DFT results

FrYTe2 (P63/mmc, no. 194), in the unit cell of FrScTe2; DFT-r2SCAN; computed energy gap 1.38 eV
HfZr2Pt3Sn3 (Amm2); DFT-r2SCAN; min. optical phonon freq. at Γ (imag. as negative) -57.56 1/cm
In4SOTe4 (Imm2, no. 44); DFT-HSE06; computed energy gap 1.26 eV
LaAlSe2 (Pmn21); DFT-HSE06; volume per atom 24.2 Å³ per atom
Hf2CSn (R-3m, no. 166); MACE-MPA-0 (machine-learned potential); volume per atom 17.5 Å³ per atom
In2GaAl2P5 (I-4m2, no. 119); DFT-r2SCAN (remark: without LO-TO splitting); highest phonon wavenumber at q = 0 (without LO–TO splitting) 443 1/cm
RuSi (P21/c, no. 14); vdW-DF-cx; computed energy gap 0.00 eV; vs experiment: RuSi (P213): band gap = 0.26 eV (electrical transport)
La3CuSnSe7 (P63, no. 173), [11-20] axis strained uniaxially by -3%; PET-MAD-S 1.6+D3(BJ) (machine-learned potential) (remark: doubtful); strain energy per atom 3.918 meV/atom; uniaxial normal stress (compression negative) -1.557 GPa
CuSiP2 (I-42d), on the lattice of CuGeP2; DFT-PBEsol; min. optical phonon freq. at Γ (imag. as negative) 105.7 1/cm
Sc4Te5Se (C2); PET-OMAD-S (machine-learned potential); bulk elastic modulus 52 GPa
NiAs-type MgSe; TASK; computed smallest direct gap 4.941 eV; vs experiment: MgSe (zinc blende, F-43m): band gap = 4.05 eV (300 K)
BeZnS2 (I-42d); DFT-PBEsol; min. optical phonon freq. at Γ (imag. as negative) 112.3 1/cm; mean electronic dielectric constant ε_∞ 5.768; average κ_L at 300 K 21.23 W/(m·K); in-plane (⊥ c) lattice thermal conductivity at 300 K 21.25 W/(m·K); c-axis lattice thermal conductivity at 300 K 21.20 W/(m·K); mean κ_lat of the monoisotopic crystal at T = 300 K 22.55 W/(m·K)